Calculated properties

In3BSbAs3 (Amm2, No. 38) | DFT-PBEsol | lowest optical phonon at the zone centre (negative if imaginary): 34.81 cm⁻¹
NiCuIn4 (P4/mmm, No. 123) | PET-OMat-S (machine-learned potential) (remark: without LO-TO splitting) | highest zone-center phonon frequency: 175 cm⁻¹
rock-salt CaO (Fm-3m), at 4 GPa | DFT-r2SCAN | volume: 13.3 Å³ per atom [experiment: CaO (Fm-3m) at ambient pressure: volume 13.91 Å³/atom (diffraction)]
LiSrAs (P-6m2, No. 187) | PBEsol+D3(BJ) | computed smallest direct gap: 0.785 eV
MgFe2SiP (I4mm, No. 107) | r²SCAN+rVV10 | volume: 13.1 Å³ per atom
TiIrPt2 (P4/mmm, No. 123) | PET-OMat-S (machine-learned potential) | lowest optical phonon at the zone centre (negative if imaginary): 114.3 cm⁻¹
TiWGe4 (F222) | HISS | density of states within about 0.2 eV of the Fermi level: 0.160 states/eV per atom
Mg2HgZn2Te5 (R3m), at 0.5 GPa | MN12-SX | computed band gap: 1.44 eV
ordered Ge0.25Si0.75 (P-6m2, No. 187), (0001) in-plane biaxial strain of -1% | DFT-HSE06 | computed smallest direct gap: 1.621 eV
Nb3Rh2Pt (P4/mmm, No. 123) | SevenNet-0 (machine-learned potential) | formation energy: -0.45 eV per atom
Zr6In2N (Fm-3m, No. 225) | DFT-HSE06 | formation energy: -0.62 eV per atom
RbNaAu4P2 (I-4) | DFT-HSE06 | computed smallest direct gap: 0.898 eV
InSbGeTe4 (R3m, No. 160) | vdW-DF2 | formation energy: -0.16 eV per atom
K2CdBr2Cl2 (C2/m) | DFT-r2SCAN (remark: without LO-TO splitting) | highest zone-center phonon frequency: 235 cm⁻¹
r-BN | DD-RSH-CAM | computed smallest direct gap: 7.299 eV [experiment: BN (hexagonal (h-BN), P63/mmc): smallest direct gap 6.45 eV (film, doped, 300 K, photocurrent excitation spectroscopy)]
ZnTlAlS4 (I-4, No. 82) | PET-OMAD-S (machine-learned potential) | shear modulus (Hill average): 21.87 GPa | Young's modulus (Hill average): 55.27 GPa | elastic constant C11: 57.60 GPa | elastic constant C12: 37.45 GPa | elastic constant C13: 26.01 GPa | elastic constant C33: 57.44 GPa
CuSiS3 (C2/m, No. 12) | DFT-HSE06 (remark: doubtful: it includes the strain energy of another functional's geometry) | formation energy: -0.50 eV per atom
Mn2CoGa (F-43m, No. 216), ε_biax = +2.4% in the (111) plane, all other strains zero | LAK | net magnetic moment: 2.05 μB per atom [experiment: unstrained Mn2CoGa (F-43m): saturation moment per atom 0.5125 μB (polycrystal, 5 K, SQUID VSM magnetisation)]
RuNi2Cu (P-6m2), +1% biaxial strain in the (11-20) plane | DFT-r2SCAN | lattice constant a: 2.589 Å | lattice constant c: 8.189 Å | density: 9.936 g/cm³ | mean distance to the nearest neighbour: 2.526 Å | shortest distance from Ru to its first shell of neighbours: 2.533 Å | longest distance from Ru to its first shell of neighbours: 2.589 Å
MgHfZnGa (Pmmm) | r²SCAN+SOC | density of states within about 0.2 eV of the Fermi level: 0.312 states/eV per atom | mean Fermi velocity: 6.584 10⁵ m/s
Ag2ZnCl4 (I-4) | DFT-PBEsol | hole mass (harmonic mean over directions): 1.929 m_e | shear modulus (Hill average): 4.19 GPa | Young's modulus (Hill average): 11.31 GPa | elastic constant C11: 20.06 GPa | elastic constant C12: 16.20 GPa | elastic constant C13: 9.52 GPa
NaSrScF6 (P312, No. 149) | MS-PBEl | formation energy: -3.63 eV per atom
Pt5Pb (Cmmm, No. 65) | DFT-HSE06 | computed band gap: 0.00 eV
MgB2GeN4 (I-42m, No. 121), ε_[100] = +1.2%, uniaxial | evGW0@r²SCAN | computed smallest direct gap: 4.628 eV
Sb2O3 (P2_1/c, No. 14), ε_biax = -3.6% in the (010) plane, all other strains zero | PET-OMat-S+D3(BJ) (machine-learned potential) | energy relative to the unstrained cell: 18.90 meV/atom | mean in-plane stress, positive in tension: -5.741 GPa
Nb6IrPt (Pm-3, No. 200) | vdW-DF2 | density of states within about 0.4 eV of the Fermi level: 0.959 states/eV per atom
Ge2N2O (Cmc21), +1% uniaxial strain along [010] | DFT-PBEsol | static dielectric constant: 7.6
Mg2Sn2P3As (C2, No. 5), (001) in-plane biaxial strain of +2.25% | DFT-PBEsol | lowest optical phonon at the zone centre (negative if imaginary): 74.60 cm⁻¹
Ba2SrLa3Ca6 (I4mm, No. 107) | DFT-r2SCAN | lattice constant a: 6.204 Å | lattice constant c: 28.71 Å | density: 3.064 g/cm³ | mean distance to the nearest neighbour: 3.839 Å | mean distance from Ba to its 14 nearest neighbours: 4.355 Å
CsLi2Bi (Pmmn) | DFT (LDA) | volume: 30.9 Å³ per atom
Ba3SrAg4Se6 (Cm, No. 8) | B3PW91 | computed smallest direct gap: 2.326 eV
ordered Zr0.5Ti0.5Br4 (P2, No. 3) | r²SCAN+D3(BJ)-ATM (remark: doubtful) | mean electron effective mass: 4.29 electron masses